{"compound": "zinc-blende GaSb", "space_group": "F-43m", "system": "+1.5% uniaxial strain along [111]", "method": "PET-OMAD-S (machine-learned potential)", "min. optical phonon freq. at Γ (imag. as negative) [cm^-1]": 209.6}
{"compound": "ordered Sc₀.₇₅Ga₀.₂₅N", "space_group": "R3̄m, no. 166", "method": "PBEsol", "unit-cell parameter a [angstrom]": 3.137, "cell parameter along the c axis [angstrom]": 60.51, "volumetric mass density [g/cm^3]": 5.035, "average nearest-neighbor distance [angstrom]": 2.199, "shortest bond length from Sc to its first coordination sphere [angstrom]": 2.210, "maximum first-shell bond length around scandium [angstrom]": 2.230}
{"compound": "ordered Sn₀.₀₆₂₅Si₀.₄₃₇₅Ge₀.₅", "space_group": "Cm, no. 8", "method": "MACE-MPA-0 (machine-learned potential)", "formation energy from the elements [eV/atom]": 0.05}
{"compound": "Mg₇V", "space_group": "Fm3̄m, no. 225", "method": "PBEsol", "remark": "not the ground state; doubtful: it includes the strain energy of another functional's geometry", "formation energy from the elements [eV/atom]": 0.19}
{"compound": "CdMnS₂", "space_group": "Cm, no. 8", "method": "r²SCAN0", "maximum local spin moment [μB]": 4.466}
{"compound": "Ta₂O₅", "space_group": "Pmmn, no. 59", "method": "HSE06@PBE", "calculated Eg^dir [eV]": 4.626, "expt.": "Ta2O5 (Amm2): band gap = 4.0 eV (powder, diffuse reflectance)"}
{"compound": "Mg₂ScPO₂", "space_group": "I4/mmm, no. 139", "system": "16 GPa", "method": "SevenNet-0 (machine-learned potential)", "volume per atom [Å³ per atom]": 12.5}
{"compound": "GeAs₂S₂Te₂", "space_group": "Cm, no. 8", "method": "HSE06", "calculated Eg^dir [eV]": 0.559}
{"compound": "Sn₂Zr₂CGe₃", "space_group": "R3m, no. 160", "method": "PET-OMat-S (machine-learned potential)", "formation energy from the elements [eV/atom]": 0.23}
{"compound": "VMo₃N₂", "space_group": "C2/m, no. 12", "method": "LDA", "formation energy from the elements [eV/atom]": -0.74}
{"compound": "CoSnAs₆O₁₈", "space_group": "P1, no. 1", "method": "PBE+U", "maximum local spin moment [μB]": 2.750}
{"compound": "Cu₂WS₂Se₂", "system": "2D sheet", "method": "LDA", "conduction-band effective mass [m₀]": 1.10}
{"compound": "PdPt2Co3O6", "space_group": "C2/m", "system": "-2.4% biaxial strain in the (001) plane", "method": "PBEsol", "unit-cell parameter a [angstrom]": 4.749, "length of lattice vector b [angstrom]": 8.226, "cell parameter along the c axis [angstrom]": 6.185, "volumetric mass density [g/cm^3]": 10.94, "average nearest-neighbor distance [angstrom]": 1.899, "shortest bond length from Pt to its first coordination sphere [angstrom]": 1.989}
{"compound": "B₄NPAs₂", "space_group": "Pmm2, no. 25", "system": "1.5 GPa", "method": "PBE+D3(BJ)", "remark": "doubtful: the k-mesh, or the interpolation on it, may be too coarse", "unit-cell parameter a [angstrom]": 3.117, "cell parameter along the c axis [angstrom]": 5.451, "shortest bond length from P to its first coordination sphere [angstrom]": 1.763, "maximum first-shell bond length around phosphorus [angstrom]": 1.776}
{"compound": "Zn₂HfSnO₆", "space_group": "R3, no. 146", "method": "PBE", "conduction-band effective mass [m₀]": 0.28}
{"compound": "CsPbI₃", "space_group": "Pnma, no. 62", "method": "HSE06@PBE", "calculated Eg^dir [eV]": 3.080}
{"compound": "CdSnS₂", "space_group": "P4mm, no. 99", "system": "0.5 GPa", "method": "rev-vdW-DF2", "ΔV/V [%]": -2.091}
{"compound": "Co5N8", "space_group": "F-43m", "method": "r2SCAN", "remark": "doubtful: it includes the strain energy of another functional's geometry", "formation energy from the elements [eV/atom]": 0.68}
{"compound": "HfC", "space_group": "Fm3̄m, no. 225", "system": "lattice parameters set to NbC values", "method": "PBE+SOC", "density of states within about 0.2 eV of the Fermi energy [states/eV per atom]": 0.120}
{"compound": "Ge₃C", "space_group": "R3m, no. 160", "system": "12 GPa", "method": "GFN1-xTB (tight binding)", "N(EF) [states/eV per atom]": 0.123}
{"compound": "zinc-blende InP", "space_group": "F4̄3m, no. 216", "method": "PBE", "Voigt-Reuss-Hill Poisson ratio ν_VRH": 0.276, "empirical-model Hv [GPa]": 4.710, "polycrystalline longitudinal sound velocity [km s⁻¹]": 4.714, "transverse sound velocity vt of the polycrystalline aggregate [km s⁻¹]": 2.622, "elastic Debye temperature θD [K]": 290.9, "expt.": "Poisson's ratio = 0.36, Knoop hardness = 535 kgf/mm² (cubic, 298 K), longitudinal speed of sound = 5.13 km/s (zincblende, 300 K), transverse speed of sound = 3.08 km/s, Debye temperature = 321 K (zincblende, 0 K)"}
{"compound": "ordered Sn₁.₅Ge₀.₅C", "space_group": "P3m1, no. 156", "system": "(0001) in-plane biaxial strain of -3.6%", "method": "PBEsol", "remark": "doubtful", "total energy per atom referenced to zero strain [meV per atom]": 15.41}
{"compound": "Ga₂AlSb₃", "space_group": "P3m1, no. 156", "system": "(0001) in-plane biaxial strain of -0.8%", "method": "PBE", "volume per atom [Å³ per atom]": 29.7}
{"compound": "KLaAu4O8", "space_group": "I-4", "method": "HSE06@PBE", "calculated energy gap [eV]": 3.21}
{"compound": "Co2SiGe", "space_group": "P4/mmm", "system": "+2% uniaxial strain along [110]", "method": "LDA", "volume per atom [Å³ per atom]": 10.9}
{"compound": "Sr3Cr2Ge2", "space_group": "Pbcm", "method": "PBE", "formation energy from the elements [eV/atom]": -0.04}
{"compound": "cubic perovskite CsHgF₃", "space_group": "Pm3̄m, no. 221", "system": "(001) in-plane biaxial strain of +2.4%", "method": "RPBE", "volume per atom [Å³ per atom]": 22.3, "expt.": "unstrained CsHgF3 (Pm-3m): volume = 19.09 Å³/atom (diffraction)"}
{"compound": "SrPbZr₂O₆", "space_group": "Pmm2, no. 25", "method": "GW (G₀W₀@PBEsol)", "calculated energy gap [eV]": 4.32}
{"compound": "CuC₅N₃H₄S", "space_group": "P2₁, no. 4", "system": "+1% (001) biaxial strain, out-of-plane dimension fixed", "method": "r²SCAN+D3(BJ)", "remark": "doubtful: the k-points may have missed a band edge, or a crossing of bands", "conduction-band effective mass [m₀]": 6.44}
{"compound": "TaMnNiAl", "space_group": "F4̄3m, no. 216", "method": "r2SCAN", "remark": "doubtful: it includes the strain energy of another functional's geometry", "formation energy from the elements [eV/atom]": -0.26}
{"compound": "SiC", "space_group": "P6̄m2, no. 187", "method": "r2SCAN", "calculated energy gap [eV]": 1.93, "expt.": "SiC (4H, P63mc): band gap = 3.27 eV (indirect)"}
{"compound": "ordered SnSe₀.₂Te₀.₈", "space_group": "I4/mmm, no. 139", "method": "PET-OMAD-S (machine-learned potential)", "min. optical phonon freq. at Γ (imag. as negative) [cm^-1]": -56.34}